Computed values

When CsCl-type FeCo is calculated with r²SCAN+rVV10, the stiffness matrix element C12 is 149.6 GPa, the stiffness matrix element C44 is 151.7 GPa, the maximum site-projected spin moment is 3.078 μ_B, the ν_H is 0.257, the longitudinal wave speed c_L in a polycrystal is 6.541 km s⁻¹ and the shear sound speed (polycrystalline) is 3.739 km s⁻¹. Measurements on FeCo (Pm-3m) find an ordered moment of 2.8 μB (for Fe, ordered alloy, approximate, neutron diffraction and magnetization).
We ran PET-MAD-S 1.6 (machine-learned potential) on AgLiCl2 (R-3m) and found that its ΔH_f is -1.36 eV/atom.
When wurtzite ZnSe is calculated with r2SCAN (remark: without LO-TO splitting), the highest phonon wavenumber at q = 0 (without LO–TO splitting) is 214 cm⁻¹. In the lab, ZnSe (zinc blende, F-43m) shows a highest zone-centre phonon of 205 cm⁻¹ (powder, 300 K, Raman scattering).
We ran PBEsol on Mo2BC (I-4m2) (+2% biaxial strain in the (001) plane, other dimensions held) (remark: doubtful) and found that its E(ε) − E(0) is 17.25 meV atom⁻¹.
We ran PET-OMAD-S (machine-learned potential) on MoTaN2 (Imm2) (-2.4% uniaxial deformation along [010]) and found that its E(ε) − E(0) is 10.10 meV atom⁻¹ and its σ (uniaxial, tension positive) is -13.07 GPa.
When ZnHg (R-3m) is calculated with PBE, the average volume per atom is 21.3 Å3/atom.
We ran PBE on CuAg2Co (P-6m2) (+1% isotropic strain within the (0001) plane) and found that its a-axis length is 2.786 Å, its c-axis lattice parameter is 8.922 Å, its crystallographic density D_x is 9.364 g/cm³, its avg. NN distance r_NN is 2.749 Å, its minimum first-shell distance around Co is 2.751 Å and its longest center-to-vertex distance in the Co coordination polyhedron is 2.786 Å.
We ran PBE+D3(BJ) on TaMoN2Cl2 (P-6m2) and found that its ΔH_f is -0.20 eV/atom.
We ran RPBE on chalcopyrite SnZnP2 and found that its harmonic mean of the directional hole effective masses is 0.169 m0.
We ran PBEsol on bcc Ni (remark: doubtful: the cell is unstable against strain in DFT) and found that its stiffness matrix element C11 is 166.8 GPa, its stiffness matrix element C12 is 244.1 GPa and its stiffness matrix element C44 is 172.1 GPa.
When NaCl-type YSe (at p = 1 GPa) is calculated with PBE, the density of states within about 0.2 eV of the Fermi energy is 0.511 states/eV per atom and the average Fermi velocity is 8.252 10⁵ m/s.
When AlAuFeMn (F-43m) is calculated with PBEsol, the ΔH_f is -0.10 eV/atom.
We ran PBEsol on otavite (CdCO3) (R-3c) and found that its harmonic mean of the directional hole effective masses is 1.727 m0.
When SiSn (Cm) is calculated with SCAN, the calculated band gap E_g is 0.00 eV.
We ran r2SCAN on LaYAl2O6 (R32) (-2.4% biaxial strain in the (0001) plane) and found that its electron effective mass is 1.11 m0.
We ran PBE on ZnPbSSe (P3m1) and found that its average volume per atom is 29.1 Å3/atom.
When ZnGePAs (R3m) (+1% isotropic strain within the (0001) plane) is calculated with vdW-DF-cx, the density of states within about 0.2 eV of the Fermi energy is 0.226 states/eV per atom and the average Fermi velocity is 4.270 10⁵ m/s.
We ran r²SCAN+rVV10 on VScCa2O6 (I4/m) (-2% isotropic strain within the (001) plane) (remark: doubtful) and found that its electron effective mass is 1.09 m0.
When Fe4Ta2O9 (P-3c1) is calculated with r2SCAN, the total magnetic moment per atom is 1.07 Bohr magnetons per atom.
When Ni7Fe (Cmmm) (+2.4% uniaxial deformation along [001]) is calculated with PET-OMat-S (machine-learned potential), the E(ε) − E(0) is 4.412 meV atom⁻¹ and the σ (uniaxial, tension positive) is 5.139 GPa.
When Ta2WMo2 (I4mm) (-1.5% biaxial strain in the (001) plane) is calculated with PBE, the density of states within about 0.2 eV of the Fermi energy is 0.492 states/eV per atom, the E(ε) − E(0) is 10.87 meV atom⁻¹ and the average of the two in-plane principal stresses (tension taken as positive) is -7.023 GPa.
When a two-dimensional (2D) nanosheet of SnSe2 (isotropic in-plane strain of +1%) is calculated with PBE, the wavenumber of the lowest-lying optical phonon at the Brillouin zone centre (negative if imaginary) is 103.4 cm⁻¹.
We ran MACE-MPA-0 (machine-learned potential) on TiSn2Pb3O9 (Pm) (-0.8% isotropic strain within the (001) plane) and found that its E(ε) − E(0) is 0.976 meV atom⁻¹ and its average of the two in-plane principal stresses (tension taken as positive) is -1.417 GPa.
We ran PBEsol on PdPt3Si4 (Pm) (-1.5% uniaxial deformation along [100]) and found that its density of states within about 0.2 eV of the Fermi energy is 0.230 states/eV per atom, its E(ε) − E(0) is 1.920 meV atom⁻¹ and its σ (uniaxial, tension positive) is -3.147 GPa.